Computed values

MACE-MPA-0+D3(BJ) (machine-learned potential) gives Li$_2$GaAlO$_4$ (Pc, #7) a volume of 10.6 Å^3/atom.

LDA (VWN) predicts that MoN (P6$_3$/mmc, #194) (-2% (0001) biaxial strain) has a DOS within ~0.2 eV of E$_F$ of 0.384 states/eV per atom.

RPBE gives SrTiO$_3$ (Amm2, #38) a volume of 12.7 Å^3/atom. When SrTiO3 (Pm-3m) is measured, the volume is 11.85 Å³/atom (diffraction).

PBE predicts that ZrTi$_3$N$_4$ (C2/m, #12) (+0.75% strain applied along the [001] axis) has a DOS within ~0.2 eV of E$_F$ of 0.420 states/eV per atom, an E(ε) − E(0) of 0.610 meV per atom and an axial stress under uniaxial loading (tensile positive) of 2.659 GPa.

PBE+D3(BJ) gives WSnS$_3$Se (P3m1, #156) (-1% (0001) biaxial strain) a volume of 20.0 Å^3/atom.

PBE predicts that Fe2OSeI2 (P4mm) has a volume of 22.6 Å^3/atom.

PBE predicts that GeHfO3 (Pm-3m) has a modulus of rigidity (Hill average) of 78.70 GPa, a Young's modulus (Voigt–Reuss–Hill average) of 204.2 GPa, an elastic modulus C$_{11}$ of 333.4 GPa, an elastic modulus C$_{12}$ of 85.58 GPa and an elastic modulus C$_{44}$ of 57.60 GPa.

PBEsol gives Cu2FeSnSe4 (I-42m) (-1.5% uniaxial strain along [110]) a calculated E$_g$ of 0.00 eV. As measured, Cu2FeSnSe4 (stannite, I-42m) has an optical gap of 1.18 eV (approximate, film grown at 400 C, UV-visible spectrophotometry).

SevenNet-l3i5 (machine-learned potential) predicts that AgCuHgI$_4$ (P222, #16) (remark: without LO-TO splitting) has a highest-frequency Γ mode without LO–TO splitting of 134 1/cm.

r2SCAN predicts that LaYScAlO$_6$ (R3, #146) (+0.8% (10-10) biaxial strain) (remark: doubtful) has an average electron effective mass of 2.24 m_e.

PBE predicts that HoMn$_4$As$_2$ (P4$_2$/mnm, #136) has a volume of 14.7 Å^3/atom.

AM05 predicts that TaSbO5 (P2/m) (+0.8% biaxial strain in the (001) plane) has a volume of 14.2 Å^3/atom.